Calculated properties

Task: estimate the DFT-PBEsol result for In3TiSn2O6 [No. 12].
Answer: mean atomic volume 15.0 Å^3/atom

Q: What does DFT-r2SCAN give for Mn2Pd3Ge [No. 164] (pressure: 6 GPa)?
A: The density of states N(E) averaged over approximately EF ± 0.2 eV is 0.386 states/eV per atom, the degree of spin polarisation around EF is -9.63 %, the Voigt–Reuss–Hill shear modulus is 32.76 GPa, the polycrystalline Young's modulus (Hill) is 92.57 GPa, the elastic stiffness coefficient c11 is 262.0 GPa and the elastic stiffness coefficient c12 is 149.7 GPa.

Task: estimate the DFT-HSE06 result for MnFe5CoGe [No. 10].
Answer: computed energy gap 0.00 eV

Task: estimate the DFT-PBEsol result for Be5Fe [No. 216] (+1.5% uniaxial deformation along [001]).
Answer: density of states N(E) averaged over approximately EF ± 0.2 eV 0.542 states/eV per atom, degree of spin polarisation around EF -57.51 %, largest local magnetic moment (spin contribution) 1.300 μB, magneto-crystalline anisotropy energy per atom (positive values indicate an easy axis) 0.008 meV per atom, MCA energy density (+ easy axis, − easy plane) 0.152 MJ/m³ and μ_orb of the most magnetic element 0.103 μB

Task: estimate the HSE06+D3(BJ) result for C18H12ClN3O3 [No. 2] (pressure: 2 GPa) (remark: doubtful: the cell isn't fully relaxed; without LO-TO splitting).
Answer: highest-frequency Γ mode without LO–TO splitting 3326 cm^-1

Task: estimate the SevenNet-0 (machine-learned potential) result for MgTaRh2 [No. 123] (remark: doubtful: it relaxed to a cell whose proportions differ from the given one's by over 8%).
Answer: mean atomic volume 16.2 Å^3/atom

Task: estimate the DFT-r2SCAN result for CoAu3 [Pm-3m] (on the lattice of CoPt3).
Answer: mean distance to the closest neighbouring atom 2.737 Å and mean distance d_avg of the 12 nearest atoms from the Au site 2.737 Å

Q: What does rev-vdW-DF2 give for NbMoTe4 [No. 38]?
A: The formation energy is -0.34 eV per atom.

Q: What does SevenNet-l3i5 (machine-learned potential) give for Au7Mn2 [P-31m] (remark: not the ground state)?
A: The Voigt–Reuss–Hill shear modulus is 11.66 GPa, the polycrystalline Young's modulus (Hill) is 33.71 GPa, the elastic stiffness coefficient c11 is 104.9 GPa, the elastic stiffness coefficient c12 is 86.88 GPa, the elastic stiffness coefficient c13 is 108.4 GPa and the elastic stiffness coefficient c33 is 187.1 GPa.

Q: What does DFT-HSE06 give for NiCu5 [No. 155]?
A: The computed energy gap is 0.00 eV.

Q: What does rSCAN give for IrNi4CuAl4 [Cm]?
A: The density of states N(E) averaged over approximately EF ± 0.2 eV is 0.392 states/eV per atom.

Task: estimate the DFT-PBEsol result for Sr2NiO3Cl [No. 129].
Answer: net magnetization 0.13 μ_B/atom

Task: estimate the DFT-HSE06 result for LaNi7O12 [No. 204] (pressure: 9 GPa).
Answer: computed energy gap 0.00 eV

Task: estimate the DFT (LDA) result for B4N3P [No. 38].
Answer: mean atomic volume 7.1 Å^3/atom

Task: estimate the MS1 result for Ti2Ni4SnGa [No. 123].
Answer: density of states N(E) averaged over approximately EF ± 0.2 eV 0.830 states/eV per atom

Task: estimate the DFT-r2SCAN result for MnRhAgSn [No. 216].
Answer: elastic stiffness coefficient c12 130.1 GPa, elastic stiffness coefficient c44 69.86 GPa, largest local magnetic moment (spin contribution) 4.203 μB and ν_VRH 0.401

Q: What does DFT-PBEsol give for TiSiO4 [No. 88] (+1.5% uniaxial deformation along [110]) (remark: doubtful)?
A: The electron effective mass m* is 3.16 m₀.

Q: What does vdW-DF3-opt1 give for WOCl4 [No. 79]?
A: The bulk modulus B is 18 GPa.

Task: estimate the HSE06+D3(BJ) result for Bi3S4 [No. 166].
Answer: formation energy -0.38 eV per atom

Task: estimate the DFT-PBEsol result for MgZnSe2 [No. 1].
Answer: mean atomic volume 24.2 Å^3/atom

Task: estimate the DFT-PBEsol result for In3PAs2 [No. 123] (remark: doubtful: the cell's symmetry or starting geometry may have kept it from a lower structure).
Answer: lowest zone-center optical phonon frequency (negative if imaginary) -136.7 cm^-1

Q: What does DFT-HSE06 give for Ti8Si2C3N [No. 8] ([001]–[010] shear strain: +4.5%)?
A: The density of states N(E) averaged over approximately EF ± 0.4 eV is 0.322 states/eV per atom, the strain energy is 12.78 meV per atom and the shear stress τ is 7.346 GPa.

Q: What does DFT-PBEsol give for Ag2BiSbSe4 [No. 67]?
A: The density of states N(E) averaged over approximately EF ± 0.4 eV is 0.217 states/eV per atom.

Q: What does DFT-HSE06 give for Hf3Te2Se [No. 155]?
A: The formation energy is -0.97 eV per atom.

Q: What does DFT-PBEsol give for SrLiBi [No. 187]?
A: The mean atomic volume is 29.4 Å^3/atom.

Q: What does DFT-HSE06 give for CaRh3Ge2 [No. 191] (-1% uniaxial deformation along [0001])?
A: The mean atomic volume is 17.0 Å^3/atom.

Q: What does BEEF-vdW give for CuWO3F2 [P21/m] (at 16 GPa)?
A: The net magnetization is 0.14 μ_B/atom.

Q: What does SevenNet-l3i5 (machine-learned potential) give for Sc4InSeS2 [No. 10]?
A: The lowest zone-center optical phonon frequency (negative if imaginary) is 72.94 cm^-1.

Q: What does HSE03 give for Co2Ag2Cu [No. 107]?
A: The net magnetization is 0.79 μ_B/atom.

Q: What does DFT-HSE06 give for YPt2B2C [No. 139]?
A: The computed energy gap is 0.00 eV.
When it is measured, the band gap is 0 eV (LuNi2B2C type, a metal, no gap).

Q: What does MACE-MPA-0 (machine-learned potential) give for SrPbO3 [Pm-3m]?
A: The Voigt–Reuss–Hill shear modulus is 57.46 GPa, the polycrystalline Young's modulus (Hill) is 147.1 GPa, the elastic stiffness coefficient c11 is 223.1 GPa, the elastic stiffness coefficient c12 is 55.45 GPa, the elastic stiffness coefficient c44 is 44.44 GPa and the ν_VRH is 0.280.

Q: What does SevenNet-l3i5+D3(BJ) (machine-learned potential) give for PbSiO3 [Pm-3m]?
A: The mean atomic volume is 10.3 Å^3/atom.
Experiment gives PbSiO3 (P2/c) a volume of 14.93 Å³/atom (diffraction).